Calculated properties

crystal & symmetry & system & theory & calculated minimum direct energy gap [eV] & expt. \\
\hline
cubic perovskite F$_3$KMg & - & +1.6% biaxial strain parallel to (001) & HSE06 & 9.641 & - \\
KO$_3$Ta & Pm$\bar{3}$m & (001) biaxial strain, ε$_∥$ = +2.4%, ε$_⊥$ = 0 & GW (G0W0 from PBE) & 3.915 & unstrained KO3Ta (Pm-3m): smallest direct gap = 4.35 eV (single crystal, spectroscopic ellipsometry) \\
AlGeHSr & P3m1 & - & HSE03 & 1.633 & - \\
zinc-blende MgSe & F-43m & - & revTPSS & 2.873 & band gap = 4.05 eV (zinc blende, 300 K) \\